{"formula": "LiIr3", "sg": "Imm2", "experimental value": "a = 2.673, b = 8.695, c = 4.67 Å (diffraction, on the paper's own axes)", "xc": "GGA-PBEsol", "a [Å]": 2.668, "length of lattice vector b [Å]": 8.681, "length of lattice vector c [Å]": 4.654}
{"formula": "Pd2AuSn2", "sg": "P3m1", "case": "Al substituting for Sn (6-fold site), 1 in 12", "xc": "GGA-PBEsol", "a [Å]": 4.417, "length of lattice vector c [Å]": 5.586, "⟨dNN⟩ (dopant site, 6-fold coordination) [Å]": 2.599, "lattice volume change on a per-atom basis [%]": -1.472}
{"formula": "MoPt2Si3", "sg": "Pmc21, no. 26", "case": "Ge-for-Si substitution (Ge_Si) (next to 2 Mo, 4 Pt and 2 Si), 1 in 12", "xc": "GGA-PBEsol", "a [Å]": 3.486, "length of lattice vector b [Å]": 9.181, "length of lattice vector c [Å]": 5.490, "⟨dNN⟩ (dopant site, 8-fold coordination) [Å]": 2.610, "lattice volume change on a per-atom basis [%]": 0.717}
{"formula": "cubic perovskite SrTiO3", "case": "Nb-for-Ti substitution (Nb_Ti), 1 in 8", "xc": "GGA-PBE", "a [Å]": 3.954, "⟨dNN⟩ (dopant site, 6-fold coordination) [Å]": 1.983, "lattice volume change on a per-atom basis [%]": 1.283}
{"formula": "Ti4Nb2C3N3", "sg": "Pm, no. 6", "case": "W-for-Ti substitution (W_Ti) (site 4 of 4), 25% W", "xc": "GGA-PBEsol", "a [Å]": 5.289, "length of lattice vector b [Å]": 3.049, "length of lattice vector c [Å]": 7.502, "⟨dNN⟩ (dopant site, 6-fold coordination) [Å]": 2.156, "lattice volume change on a per-atom basis [%]": 0.629}
{"formula": "Sn4As3", "sg": "R-3m, no. 166", "case": "Sb-for-As substitution (Sb_As) (site 1 of 2), 1 in 12", "xc": "r²SCAN", "a [Å]": 4.135, "length of lattice vector c [Å]": 36.52, "⟨dNN⟩ (dopant site, 6-fold coordination) [Å]": 3.016, "lattice volume change on a per-atom basis [%]": 1.477}
{"formula": "SiO2", "sg": "P6222", "experimental value": "a = 4.999, c = 5.459 Å (β-quartz), density 2.53 g/cm³ (β-quartz, high-temperature phase)", "xc": "GGA-PBEsol", "a [Å]": 5.080, "length of lattice vector c [Å]": 5.559, "calculated density [g/cc]": 2.409, "nearest-neighbor distance averaged over all atoms [Å]": 1.615, "mean bond length at the Si site for 4-fold coordination [Å]": 1.615}
{"formula": "Si2GeN4", "sg": "P21/m, no. 11", "case": "O-for-N substitution (O_N) (site 2 of 4), 1 in 16", "xc": "GGA-PBEsol", "a [Å]": 7.758, "length of lattice vector b [Å]": 2.978, "length of lattice vector c [Å]": 7.814, "⟨dNN⟩ (dopant site, 3-fold coordination) [Å]": 1.819, "lattice volume change on a per-atom basis [%]": 1.335}
{"formula": "BVS4", "sg": "I-4", "case": "Mo substituting for V, 1 in 5", "xc": "GGA-PBEsol", "a [Å]": 5.080, "length of lattice vector c [Å]": 9.136, "⟨dNN⟩ (dopant site, 4-fold coordination) [Å]": 2.212, "lattice volume change on a per-atom basis [%]": 1.492}
{"formula": "Li2BaMgP2O8", "sg": "P-3", "case": "As substituting for P, 1 in 6", "xc": "GGA-PBEsol", "a [Å]": 5.068, "length of lattice vector c [Å]": 7.089, "⟨dNN⟩ (dopant site, 4-fold coordination) [Å]": 1.708, "lattice volume change on a per-atom basis [%]": 1.471}
{"formula": "In2Ga2SSe3", "sg": "P3m1, no. 156", "xc": "PBE+D3(BJ)", "a [Å]": 3.852, "length of lattice vector c [Å]": 16.36}
{"formula": "SnGe3Se3Te", "sg": "Pm, no. 6", "case": "P-for-Se substitution (P_Se) (next to 3 Ge), 16.7% P", "xc": "rev-vdW-DF2", "a [Å]": 4.646, "length of lattice vector b [Å]": 3.905, "length of lattice vector c [Å]": 11.04, "⟨dNN⟩ (dopant site, 3-fold coordination) [Å]": 2.458, "lattice volume change on a per-atom basis [%]": -2.744}